Formula & Space group & Case & Method & Remark & Result & experiment \\
\hline
tetragonal MgLaZnIn$_2$ & I4mm, #107 & - & WC & - & formation energy -0.34 eV per atom & - \\
tetragonal NaAlS$_2$ & I$\bar{4}$2d, #122 & - & DFT (r2SCAN) & - & mean electron effective mass 0.30 electron masses & - \\
orthorhombic MgSiN2 & Pna21 & +2.25% biaxial strain in the (100) plane & r2SCAN+D4 & without LO-TO splitting & highest zone-center phonon frequency 937 cm⁻¹ & unstrained MgSiN2 (wurtzite-derived orthorhombic, Pna21): highest zone-centre phonon 1026 cm⁻¹ (powder, Raman) \\
orthorhombic K$_2$AgSb & Cmcm, #63 & uniaxial ε_[100] = -2.25%, ε$_⊥$ = 0 & r2SCAN+SOC & - & energy relative to the unstrained cell 2.258 meV/atom; uniaxial stress, positive in tension -0.963 GPa & - \\
3R-molybdenum disulfide & R3m, #160 & +2% strain applied along the [0001] axis & r2SCAN+rVV10 & - & energy relative to the unstrained cell 0.629 meV/atom; uniaxial stress, positive in tension 0.762 GPa & - \\
AgIn3As2S2 & P-4m2 & - & MN15 & - & computed band gap 1.96 eV & - \\
tetragonal Ag$_2$HgGeTe$_4$ & I$\bar{4}$, #82 & - & hybrid DFT (HSE06) & - & computed smallest direct gap 0.578 eV & - \\
orthorhombic IrRuSi$_2$ & Pmn2$_1$, #31 & - & DFT-PBEsol & without LO-TO splitting & highest zone-center phonon frequency 470 cm⁻¹ & - \\